[HSE06 hybrid DFT] RbAlPH (P63mc), -3% biaxial strain in the (0001) plane (remark: without LO-TO splitting): top zone-centre optical mode = 1710 1/cm
[Stillinger-Weber (force field)] Hg2Zn2Se3Te (P-4m2) (remark: without LO-TO splitting): top zone-centre optical mode = 319 1/cm
[r2SCAN meta-GGA] Cd2AsI (I-42d), cell parameters taken from Cd2AsBr (remark: without LO-TO splitting): top zone-centre optical mode = 268 1/cm
[r2SCAN meta-GGA] La3PAs2 (Immm) (remark: without LO-TO splitting): top zone-centre optical mode = 223 1/cm
[HISS] D019 Mn3Ge (remark: doubtful; without LO-TO splitting): top zone-centre optical mode = 232 1/cm
[B3LYP] CsIrTe2 (P63/mmc) (remark: without LO-TO splitting): top zone-centre optical mode = 169 1/cm
[DFT (PBEsol)] Mg3ZnSe4 (R-3m), at a pressure of 5 GPa (remark: without LO-TO splitting): top zone-centre optical mode = 349 1/cm
[r2SCAN meta-GGA] SiO2 (I41/amd) (remark: without LO-TO splitting): top zone-centre optical mode = 947 1/cm; vs experiment: SiO2 (P42/mnm): highest zone-centre phonon 966.2 cm⁻¹ (Raman)
[HSE06+D3] TiN2O6F2 (P-3) (remark: without LO-TO splitting): top zone-centre optical mode = 1098 1/cm
[r2SCAN+D3(BJ)] ScSiTe3 (P-31m) (remark: without LO-TO splitting): top zone-centre optical mode = 520 1/cm
[DFT (PBEsol)] Sc2IrCu (Fm-3m), (110) biaxial strain, ε = +2.4% (remark: without LO-TO splitting): top zone-centre optical mode = 269 1/cm
[PET-OMat-S (machine-learned potential)] ZnCuSb2 (Amm2) (remark: without LO-TO splitting): top zone-centre optical mode = 193 1/cm
[r2SCAN meta-GGA] CaPtCu2 (R3m), on the lattice of CaNiCu2 (remark: without LO-TO splitting): top zone-centre optical mode = 285 1/cm
[GFN1-xTB (tight binding)] Sn7Si (R3m) (remark: without LO-TO splitting): top zone-centre optical mode = 323 1/cm
[DFT (PBEsol)] B3 BeS, (110) biaxial strain, ε = +1% (remark: without LO-TO splitting): top zone-centre optical mode = 572 1/cm
[HSE06 hybrid DFT] CaMgSeS (Amm2), -1.2% uniaxial strain along [010] (remark: without LO-TO splitting): top zone-centre optical mode = 357 1/cm
[MACE-MPA-0 (machine-learned potential)] HfO2 (Pa-3), on the lattice of RuO2 (remark: without LO-TO splitting): top zone-centre optical mode = 817 1/cm; vs experiment: unstrained HfO2 (P21/c): highest zone-centre phonon 773 cm⁻¹ (Raman scattering)
[SevenNet-0+D3(BJ) (machine-learned potential)] ScSb2Se2S2Br (C2/m), -1% uniaxial strain along [010] (remark: without LO-TO splitting): top zone-centre optical mode = 285 1/cm
[r2SCAN+D3(BJ)] TlIn3H4O4 (P1) (remark: without LO-TO splitting): top zone-centre optical mode = 4309 1/cm
[SevenNet-0 (machine-learned potential)] BaKAuF6 (C2) (remark: without LO-TO splitting): top zone-centre optical mode = 576 1/cm
[DFT (PBEsol)] CdZn3W4O16 (P2), +2% (100) biaxial strain, out-of-plane dimension fixed (remark: without LO-TO splitting): top zone-centre optical mode = 863 1/cm
[HSE06 hybrid DFT] LaMg2Cu2 (I4/mmm) (remark: without LO-TO splitting): top zone-centre optical mode = 285 1/cm
[HSE03] CaMgPH (R-3m), (11-20) biaxial strain, ε = -1% (remark: without LO-TO splitting): top zone-centre optical mode = 1177 1/cm
[DFT (PBEsol)] CsRbSe2 (Pmc21), cell parameters taken from CsRbTe2 (remark: without LO-TO splitting): top zone-centre optical mode = 247 1/cm
[HSE06 hybrid DFT] Ti2NiPdGa2 (P-6m2), at a pressure of 12 GPa (remark: without LO-TO splitting): top zone-centre optical mode = 357 1/cm
[r2SCAN+rVV10] Hf3Pt2SSe9 (P3m1), cell parameters taken from Hf3Zr2SSe9 (remark: without LO-TO splitting): top zone-centre optical mode = 299 1/cm
[DFT (PBEsol)] BaZnOS (P63mc) (remark: without LO-TO splitting): top zone-centre optical mode = 591 1/cm
[r2SCAN meta-GGA] Ga3AlPBi3 (Pmm2) (remark: without LO-TO splitting): top zone-centre optical mode = 345 1/cm
[r2SCAN meta-GGA] HfTiLi (P4/nmm) (remark: without LO-TO splitting): top zone-centre optical mode = 327 1/cm
[PET-OMat-S (machine-learned potential)] Rb4SSe (P4/mmm) (remark: without LO-TO splitting): top zone-centre optical mode = 148 1/cm
[SevenNet-l3i5 (machine-learned potential)] Sc4PdHg (P4/mmm) (remark: without LO-TO splitting): top zone-centre optical mode = 183 1/cm
[optB88-vdW] B20 NiSi (P213) (remark: without LO-TO splitting): top zone-centre optical mode = 360 1/cm; vs experiment: NiSi (Pnma): highest zone-centre phonon 398 cm⁻¹ (film, Raman scattering at room temperature)